Task: estimate the r²SCANh result for orthorhombic OsB2.
Answer: volume 9 Å³/atom
Experiment gives it a volume of 9.18 Å³/atom (diffraction).

Task: estimate the revPBE result for YCsTe3O8 [R-3, rhombohedral].
Answer: volume 19 Å³/atom
In experiments on it, the volume is 17.48 Å³/atom (298 K, diffraction).

Q: What does optB88-vdW give for Hg3Tl2Se4 [C2/c, monoclinic]?
A: The volume is 29 Å³/atom.
In experiments on it, the volume is 27.26 Å³/atom (293 K, diffraction).

Q: What does r²SCAN, at 300 K with vibrations give for PtCaO3 [Cmcm, orthorhombic]?
A: The volume is 12 Å³/atom.
As measured, it has a volume of 11.40 Å³/atom (diffraction).

Task: estimate the DFT (r2SCAN) result for 2H-WSe2 [P6_3/mmc, hexagonal].
Answer: volume 22 Å³/atom
When WSe2 (P63/mmc) is measured, the volume is 20.26 Å³/atom (diffraction).

Task: estimate the optB88-vdW result for ErPdSb [F-43m].
Answer: volume 23 Å³/atom

Task: estimate the revPBE result for tetragonal CeC2 [I4/mmm].
Answer: volume 15 Å³/atom
Measurements on it find a volume of 16.21 Å³/atom (diffraction).

Task: estimate the revPBE+D3 result for Cr2K3P3S12 [P2_1/c, monoclinic] (remark: it relaxed far from the starting structure).
Answer: volume 24 Å³/atom
In the lab, it shows a volume of 25.68 Å³/atom (diffraction).

Task: estimate the DFT-PBE result for inverse Heusler Fe2CoSi [F-43m].
Answer: volume 11 Å³/atom

Task: estimate the vdW-DF-cx result for InBa2SbSe5 [Cmc2_1, orthorhombic].
Answer: volume 29 Å³/atom
As measured, it has a volume of 29.56 Å³/atom (153 K, diffraction).

Q: What does RPBE give for orthorhombic I (remark: it relaxed far from the starting structure)?
A: The volume is 69 Å³/atom.
Experimentally, it has a volume of 41.15 Å³/atom (100 K, diffraction).

Q: What does DFT-PBEsol give for α-PtTi?
A: The volume is 15 Å³/atom.
When PtTi (Pm-3m) is measured, the volume is 16.26 Å³/atom (diffraction).

Task: estimate the DFT (LDA) result for wadeite-type K2Si4O9.
Answer: volume 12 Å³/atom
When K2Si4O9 (P63/m) is measured, the volume is 12.00 Å³/atom (diffraction).

Task: estimate the optB86b-vdW result for ZnEu2Ge2OS6 [P-42_1m, tetragonal].
Answer: volume 22 Å³/atom

Task: estimate the BEEF-vdW result for GaTlTe2 [I4/mcm, tetragonal].
Answer: volume 34 Å³/atom
Experimentally, it has a volume of 30.48 Å³/atom (diffraction).

Task: estimate the vdW-DF-cx result for ZnBr2 [I41/acd].
Answer: volume 29 Å³/atom
Measurements on it find a volume of 29.42 Å³/atom (diffraction).

Q: What does RPBE give for NiMn [P4/mmm, tetragonal]?
A: The volume is 12 Å³/atom.
Experiment gives NiMn (P4/mmm) a volume of 11.89 Å³/atom (diffraction).

Task: estimate the rVV10 result for A15 PbNb3.
Answer: volume 20 Å³/atom
Experiment gives PbNb3 (Pm-3n) a volume of 18.30 Å³/atom (diffraction).

Q: What does DFT (r2SCAN) give for chalcopyrite GaCuS2?
A: The volume is 19 Å³/atom.
As measured, it has a volume of 18.75 Å³/atom (diffraction).

Q: What does HSEsol give for Ca2Mg5Si8O22(OH)2 [C2/m]?
A: The volume is 11 Å³/atom.
Experimentally, it has a volume of 11.04 Å³/atom (diffraction).

Q: What does vdW-DF3-opt2 give for Na2O2 [P-62m, hexagonal]?
A: The volume is 12 Å³/atom.
Experiment gives it a volume of 12.48 Å³/atom (diffraction).

Q: What does vdW-DF-cx give for SbSeI [Pnma]?
A: The volume is 31 Å³/atom.
Experimentally, it has a volume of 31.15 Å³/atom (diffraction).

Task: estimate the LAK result for BeAlSiO4(OH) [P21/c].
Answer: volume 9 Å³/atom
Measurements on BeAlSiO4(OH) (P21/c) find a volume of 8.67 Å³/atom (diffraction).

Q: What does vdW-DF-cx give for spinel Cr2HgS4?
A: The volume is 19 Å³/atom.